First-principles data

- ordered Sn$_{0.25}$Si$_{0.25}$Ge$_{0.5}$ [#115], -1% uniaxial strain along [100]: PBE+D3(BJ) volume 25 Å³/atom
- MnFeSn$_{4}$ [#97]: DFT (PBE) volume 20 Å³/atom
- Al$_{2}$TaNbO$_{8}$ [#8], +1% uniaxial strain along [100]: DFT (PBEsol) volume 12 Å³/atom
- LaPrZn$_{6}$Si$_{4}$ [#191], -2.4% biaxial strain in the (0001) plane: DFT (PBEsol) volume 17 Å³/atom
- AgCuAl3 [Cm], +0.8% uniaxial strain along [100]: PET-OMAD-S (machine-learned potential) volume 15 Å³/atom
- Ag2MgPb [P63/mmc]: DFT (PBEsol) volume 22 Å³/atom
- ordered SnS$_{0.75}$Se$_{0.25}$ [#44]: rev-vdW-DF2 volume 25 Å³/atom
- AgLiTa$_{2}$S$_{6}$ [#65]: rev-vdW-DF2 volume 20 Å³/atom
- VW$_{4}$C$_{5}$ [#187]: DFT (PBE) volume 10 Å³/atom
- TiMo [#166]: DFT (PBE) volume 16 Å³/atom
- AlCdInO$_{4}$ [#160], at 7.5 GPa: DFT (PBEsol) volume 12 Å³/atom
- B3 MgO: DFT-LDA volume 12 Å³/atom [measured: MgO (Fm-3m): volume = 9.35 Å³/atom (300 K, diffraction)]